DFT-PBEsol run on Ag3Ti4 (I4/mmm) finished: volume = 16.6 Å³/atom
PET-OMat-S (machine-learned potential) run on La6AsS5 (C2/m) finished: volume = 26.1 Å³/atom
PET-OMat-S (machine-learned potential) run on CoLiRb2Cl6 (P-3m1) finished: volume = 26.4 Å³/atom
MACE-MPA-0 (machine-learned potential) run on CuNaRbP (P21/m) finished: volume = 27.0 Å³/atom
DFT-PBEsol run on Sc4HfZr3Ir4Co4 (P-43m) finished: volume = 16.1 Å³/atom
DFT-HSE06 run on IrCo3Ti2 (Pmn21) (remark: doubtful: it relaxed to a cell whose proportions differ from the given one's by over 8%) finished: volume = 12.3 Å³/atom
DFT-HSE06 run on Mg4Ge2SnSiN8 (C2) finished: volume = 11.9 Å³/atom
SevenNet-l3i5 (machine-learned potential) run on GaZnNS (Pmc21) finished: volume = 15.5 Å³/atom
PET-MAD-S 1.6 (machine-learned potential) run on palladium (Cmcm) finished: volume = 14.9 Å³/atom [experiment: Pd (Fm-3m): volume = 14.71 Å³/atom (diffraction)]
PET-OMAD-S (machine-learned potential) run on ZnRhSr (P4/nmm) finished: volume = 23.2 Å³/atom
optB86b-vdW run on Pt8CuAg (P4/m) finished: volume = 15.2 Å³/atom
SevenNet-l3i5 (machine-learned potential) run on V-phase AlSc2Si2 finished: volume = 17.4 Å³/atom
DFT-r2SCAN run on ZnMgBa2Ge2 (C2/m) finished: volume = 29.3 Å³/atom
DFT-HSE06 run on MgCd3S3Se (Pmm2) finished: volume = 25.6 Å³/atom
PET-OMat-S (machine-learned potential) run on CuSmSi (P63/mmc) finished: volume = 19.6 Å³/atom [experiment: volume = 19.39 Å³/atom (diffraction)]
PET-OMat-S (machine-learned potential) run on NiPt3RhW (Cmcm) finished: volume = 14.7 Å³/atom
DFT-r2SCAN run on Ag2SrSeTe (P3m1) finished: volume = 27.2 Å³/atom
DFT-PBEsol run on MoZr3C2N2 (Cm) finished: volume = 11.7 Å³/atom
r2SCAN+rVV10 run on LaYMo2O8 (I-4m2) finished: volume = 15.1 Å³/atom
DFT-PBEsol run on NiPd2CoFe3Mn (C2/m) finished: volume = 12.2 Å³/atom
DFT-PBEsol run on Y2TeSe (P63/mmc) finished: volume = 25.4 Å³/atom
MEAM (force field) run on Co3Fe4 (R-3m) finished: volume = 11.6 Å³/atom
DFT-r2SCAN run on Sn3Ge5C2 (Imm2) finished: volume = 21.2 Å³/atom
DFT-PBEsol run on Zr2TiV6Mn3 (Immm) finished: volume = 13.8 Å³/atom